* orthorhombic hafnium titanium oxide (HfTi3O8) in Immm, #71: DFT-PBE cell volume per atom 11 Å³ per atom
* MgZn2Te3 in P-4m2: PET-MAD-S 1.6 (machine-learned potential) cell volume per atom 30 Å³ per atom
* rhombohedral NbVCN in R3m, #160, under biaxial strain of -1.6% in the (0001) plane: MACE-MPA-0 (machine-learned potential) cell volume per atom 10 Å³ per atom
* hexagonal tin carbide (SnC) in P63mc, #186, initial space group P63mc, form 2: DFT-PBE cell volume per atom 16 Å³ per atom
* ZrSnGe4Si2O16 in Cm: rigid-ion Morse (force field) cell volume per atom 10 Å³ per atom
* trigonal indium gallium aluminum phosphide (In2Ga5AlP8) in P3m1, #156, under uniaxial strain of +2% in the [1-100] direction: GFN1-xTB (tight binding) cell volume per atom 23 Å³ per atom
* wurtzite ZnS in P63mc, #186, under biaxial strain of -0.8% in the (0001) plane: DFT-PBEsol cell volume per atom 19 Å³ per atom; vs measured: unstrained ZnS (P63mc): volume 19.81 Å³/atom (diffraction)
* Cd6S2SeTe3 in Cm: PET-MAD-S 1.6 (machine-learned potential) cell volume per atom 31 Å³ per atom
* tetragonal copper zinc oxide (Cu2ZnO4) in I41/a, #88, under biaxial strain of -0.5% in the (110) plane: DFT-PBEsol cell volume per atom 10 Å³ per atom
* orthorhombic iron bismuth lead oxide (Fe2Bi2Pb4O13) in Imm2, #44: PBE+U cell volume per atom 15 Å³ per atom
* hexagonal intermetallic MoSn2 in P6222, #180: DFT (r2SCAN) cell volume per atom 19 Å³ per atom
* tetragonal cobalt niobium silicide (Co4Nb4Si7) in I4/mmm, #139: DFT-PBE cell volume per atom 13 Å³ per atom
* rhombohedral tantalum niobium carbide (Ta6NbC7) in R-3m, #166: SCAN cell volume per atom 11 Å³ per atom
* tetragonal thallium gallium telluride (TlGaTe2) in P4/mmm, #123: DFT-PBEsol cell volume per atom 29 Å³ per atom; vs measured: TlGaTe2 (I4/mcm): volume 30.48 Å³/atom (diffraction)
* ErRh3C in Pm-3m: LDA+U cell volume per atom 14 Å³ per atom
* orthorhombic tantalum tungsten molybdenum nitride (TaWMoN3) in Amm2, #38: DFT (r2SCAN) cell volume per atom 10 Å³ per atom
* GeSi4C4Sn in P3m1, -1% biaxial strain in the (10-10) plane: MACE-MPA-0 (machine-learned potential) cell volume per atom 13 Å³ per atom
* trigonal TiSi2C2Sn in P3m1, #156: rev-vdW-DF2 cell volume per atom 14 Å³ per atom
* orthorhombic yttrium scandium aluminum nitride (YScAlN3) in Imm2, #44: MACE-MPA-0 (machine-learned potential) cell volume per atom 12 Å³ per atom
* rhombohedral sodium lanthanum sulfide (NaLaS2) in R-3m, #166, under 4.5 GPa: DFT-PBEsol cell volume per atom 23 Å³ per atom
* tetragonal magnesium zinc sulfide (MgZnS2) in P4/mmm, #123: SevenNet-0 (machine-learned potential) cell volume per atom 17 Å³ per atom
* tetragonal LuOCl in P4/nmm, #129: SCAN cell volume per atom 16 Å³ per atom
* orthorhombic ZnBa2GeO5 in Pmm2, #25: DFT-PBE cell volume per atom 16 Å³ per atom
* Ta4Ru2N3 in C2/m: MACE-MPA-0 (machine-learned potential) cell volume per atom 13 Å³ per atom